Simulation summary

r²SCAN predicts that KLaMgMoO6 (F-43m, #216) has a net moment of 0.00 μB per atom.
r²SCAN gives LaTbNi4Sb4 (P4mm, #99) (remark: 4f moments left out) a net moment of 0.00 μB per atom.
r²SCAN predicts that ScAuIn (P-62m, #189) (spin-paired calculation) has a density of 9.67 g/cm³, a cohesive energy of 4.03 eV/atom and a states at Fermi level of 0.23 per eV per atom.
r2SCAN+rVV10 gives zirconium monoarsenide (P63/mmc, #194) a density of 6.65 g/cm³, an energy above competing phases of 67 meV/atom, a cohesive energy of 5.81 eV/atom and a states at Fermi level of 0.53 per eV per atom.
r2SCAN with independent particles and r2SCAN's gap, where absorption reaches 1 per μm predicts that YMgScSe4 (Imma) (gap: own, wavelength: 589, thickness: 500) (remark: 0.60 eV above the gap) has a photon energy at which absorption reaches 1 per μm of 2.23 eV.
r²SCAN gives CsRbPd (F-43m, #216) a net moment of 0.00 μB per atom.
r2SCAN+U predicts that Ba2MnTiO6 (R-3m, #166) has a spin polarisation of a current along its best direction of 0.0 %, a largest altermagnetic splitting of 0.00 eV and a mean altermagnetic splitting of 0.000 eV.
HSE predicts that caesium hexafluorobismuthate (R-3, #148) has a calculated least direct gap of 5.57 eV.
r²SCAN predicts that Ca2Ni3 (P-3m1, #164) has a density of 3.83 g/cm³, a cohesive energy of 3.72 eV/atom and a states at Fermi level of 0.715 per eV per atom.
r²SCAN gives LaPd3Si2 (Imma, #74) a volume of 17.4 Å³ per atom.
r²SCAN predicts that TiFe2P (Fm-3m, #225) has a density of 7.06 g/cm³, an energy above competing phases of 365 meV/atom, a cohesive energy of 4.72 eV/atom and a states at Fermi level of 0.26 per eV per atom.
HSE gives LiCu2NbS4 (I-4, #82) a calculated least direct gap of 2.09 eV.
GGA-PBE predicts that half-Heusler HfPdSn has a net moment of 0.00 μB per atom.
GGA-PBE predicts that Ni3Bi2S2 (C2/m) has an energy of formation of -0.30 eV per atom.
r²SCAN predicts that CsSi2BO6 (P1, #1) has a volume of 13.5 Å³ per atom. In the lab, CsSi2BO6 (I41/acd) shows a volume of 13.66 Å³/atom (diffraction).
r²SCAN gives Gd3Au2In (P-3m1, #164) a largest atomic moment of 7.28 μB, a magnetisation of 0.00 T, a size of the spin polarisation at Fermi level of 0.0 % and a lead of parallel spins over the best other order of -5 meV per magnetic atom.
r²SCAN predicts that YNi2ZnAl6 (P6/mmm, #191) has a volume of 16.0 Å³ per atom.
r2SCAN+rVV10 predicts that Hg2NiPdS4 (C2/c, #15) has an energy of formation of -0.32 eV per atom.
r²SCAN gives LiScZrO4 (Pnma) a volume of 12.1 Å³ per atom.
r²SCAN predicts that Tc2MnSn (Fm-3m, #225) has a calculated band gap of 0.00 eV.
r²SCAN gives the (10-11) face of Pa2Ru3Os3B4 (P6/mmm, #191) a surface energy of 2.53 J/m².
HSE predicts that AuMo3SeI5 (P-1, #2) has a calculated least direct gap of 2.27 eV.
r2SCAN+rVV10 predicts that CoFeSe4 (P21/c) has a density of 7.31 g/cm³, an energy above competing phases of 29 meV/atom, a cohesive energy of 3.78 eV/atom and a states at Fermi level of 0.30 per eV per atom.
r²SCAN gives BaTcTeO6 (P2/c, #13) a net moment of 0.00 μB per atom.